Calculated properties

Calculations on Hg2Cd2SeSTe2 [No. 25] (+1% equibiaxial strain in (001)) with Stillinger-Weber (force field) yield a volume of 30.2 Å³ per atom.
With MACE-MPA-0 (machine-learned potential), we obtain for Y2ZnSe4 [No. 227] a volume of 27.7 Å³ per atom.
With rigid-ion Morse (force field), we obtain for BaSrTi2O6 [Pmm2] (+2.4% uniaxial strain along [001]) (remark: doubtful) a volume of 12.6 Å³ per atom.
With SevenNet-l3i5+D3(BJ) (machine-learned potential), we obtain for BiSbTe2 [No. 156] (+2.4% equibiaxial strain in (0001)) a volume of 33.0 Å³ per atom.
Calculations on PtCoO2 [R-3m] with DFT-PBEsol yield a volume of 10.1 Å³ per atom.
With DFT-PBE, we obtain for LuCu6Al6 [No. 71] (+0.8% equibiaxial strain in (001)) a volume of 14.8 Å³ per atom.
Calculations on Lu4Ti3O12 [No. 148] with DFT-PBEsol yield a volume of 11.0 Å³ per atom.
With MACE-MPA-0 (machine-learned potential), we obtain for YSc3In2N6 [Cm] (-1.5% uniaxial strain along [100]) a volume of 12.4 Å³ per atom.
Calculations on MoReS4 [No. 12] with PBE+D3(BJ) yield a volume of 17.0 Å³ per atom.
With DFT-PBE, we obtain for PdNi5 [No. 155] (nonmagnetic calculation) a volume of 11.7 Å³ per atom.
Calculations on AlGaP2 [No. 156] (+1% equibiaxial strain in (0001)) with GFN1-xTB (tight binding) yield a volume of 22.3 Å³ per atom.
With DFT (LDA), we obtain for WGe2SiO8 [No. 71] a volume of 9.5 Å³ per atom.
Calculations on Ga3Al2N5 [No. 119] with DFT-PBE yield a volume of 11.3 Å³ per atom.
With DFT-PBE, we obtain for MnZn3 [No. 123] a volume of 13.8 Å³ per atom. In experiments on MnZn3 (Pm-3m), the volume is 14.38 Å³/atom (diffraction).
Calculations on AuIn3 [No. 71] with DFT-PBEsol yield a volume of 24.0 Å³ per atom.
With PET-OMat-S (machine-learned potential), we obtain for 4H-gold a volume of 18.0 Å³ per atom. When Au (Fm-3m) is measured, the volume is 16.96 Å³/atom (diffraction).
Calculations on BaSr2Ti3O9 [No. 123] with DFT-PBEsol yield a volume of 12.1 Å³ per atom.
Calculations on face-centered cubic titanium with GFN1-xTB (tight binding) yield a volume of 18.3 Å³ per atom. In experiments on Ti (P63/mmc), the volume is 17.66 Å³/atom (diffraction).
Calculations on Sc3GaN4 [No. 166] with PET-MAD-S 1.6 (machine-learned potential) yield a volume of 10.8 Å³ per atom.
With DFT (LDA), we obtain for Sn2Ge2SSe3 [No. 166] (+0.8% equibiaxial strain in (0001)) a volume of 22.8 Å³ per atom.
With PET-MAD-S 1.6 (machine-learned potential), we obtain for CdSbS2Br [No. 12] (-1.5% [100] uniaxial strain) a volume of 25.1 Å³ per atom. In the lab, unstrained CdSbS2Br (C2/m) shows a volume of 24.56 Å³/atom (293 K, diffraction).
With DFT-r2SCAN, we obtain for GaAlNP [Pmm2] a volume of 15.1 Å³ per atom.
With DFT-PBE, we obtain for SnSiO4 [P21] (+3% uniaxial strain along [010]) a volume of 17.0 Å³ per atom.
Calculations on rutile titanium(IV) oxide (+0.75% equibiaxial strain in (001)) with Buckingham (force field) yield a volume of 10.2 Å³ per atom. In experiments on unstrained TiO2 (P42/mnm), the volume is 10.39 Å³/atom (300 K, diffraction).